Simulation summary

orthorhombic silver aluminate, interstitial Ag; a hydrogen-like model (on r2SCAN's band mass) (remark: a hydrogen-like estimate); donor level below the CBM: 0.07 eV; deepest defect transition level, from the nearer of the VBM and CBM: 0.07 eV
Cu1 O6 Ru1 Sr2 (Cm, No. 8); r²SCAN (remark: the magnetic order is undecided); net magnetic moment μ: 0.00 μB per atom
ReAlSi (Cmcm); r²SCAN; net magnetic moment μ: 0.00 μB per atom
Ca23HgSb8(BO3)8 (P3m1), (01-12) surface; r²SCAN; surface energy σ: 0.88 J m⁻²
ordered In0.2Al0.8N (P21, No. 4); r²SCAN; formation energy: -1.30 eV per atom
Ga2 N2 V3 (P-6m2, No. 187); r²SCAN; B_0: 154 GPa
Tl2TiF6 (C2/m); r²SCAN; ρ: 5.98 g/cc; decomposition energy ΔE_d (compound minus competing phases): 24 meV per atom; E_coh: 4.55 eV per atom
Pt3AgSn4 (P63/mmc), (11-20) surface; r2SCAN+rVV10; surface energy σ: 1.27 J m⁻²
Hf9 Mg6 N16 (P-42m, No. 111); HSE; net magnetic moment μ: 0.00 μB per atom
Ag16 B15 Bi1 O32 (P1, No. 1); r2SCANh; cell volume per atom: 14.6 Å³/atom
Be1 Na2 Se4 Si1 (Pc, No. 7); r²SCAN; B_0: 32 GPa
Ba3 Ir4 Zn4 (I-43m, No. 217); r²SCAN; ρ: 9.71 g/cc; E_coh: 4.02 eV per atom; density of states at the Fermi level: 0.045 per eV per atom
Bi3 In7 S18 Sb1 Tl1 (Pm, No. 6), pair: In Tl; PET-MAD, in a cluster expansion on structures that the potential relaxed and DFT didn't; E_ord (MLIP-CE): -3 meV per atom
Ge4 N3 Ti5 (R-3m, No. 166); r²SCAN; B_0: 167 GPa
Ca1 Ni1 Si1 (Pnma, No. 62), (101) surface; RPBE; non-dissociative N2 adsorption energy with the RPBE functional: -0.23 eV
Ac1 As1 S1 (Pnma, No. 62), (100) surface; r²SCAN; surface energy σ: 0.67 J m⁻²
O6 Sr1 Te1 V1 (P312, No. 149); HSE; calculated min. direct gap: 3.06 eV
marcasite-type ruthenium ditelluride (Pnnm, No. 58); r2SCAN+rVV10; calculated VBM–CBM gap: 0.53 eV; vs observed: RuTe2 (Pa-3): band gap 0.39 eV (single crystal, optical absorption)
LTT Nd2NiO4; r2SCAN+U; modulus of rigidity: 52 GPa; Young's modulus: 140 GPa
MoO(OH) (Pnma), neutral Mo vacancy, Mo-rich; r2SCAN+U; defect formation enthalpy ΔH_f: 3.08 eV
Cu1 K1 Te2 Zn1 (I-4m2, No. 119); r²SCAN; ρ: 5.15 g/cc; decomposition energy ΔE_d (compound minus competing phases): 36 meV per atom; E_coh: 2.78 eV per atom; vs observed: Cu1 K1 Te2 Zn1 (tetragonal, I4/mmm): density 5.172 g/cm³ (calculated from X-ray cell)
Bi1 Nb3 O10 (P-1, No. 2); HSE; calculated min. direct gap: 2.86 eV
NaBiO3 (P-1); r2SCAN+rVV10; B_0: 65 GPa
Al4 Cr1 Ga2 O24 Si1 V4 (P1, No. 1); r²SCAN; cell volume per atom: 11.9 Å³/atom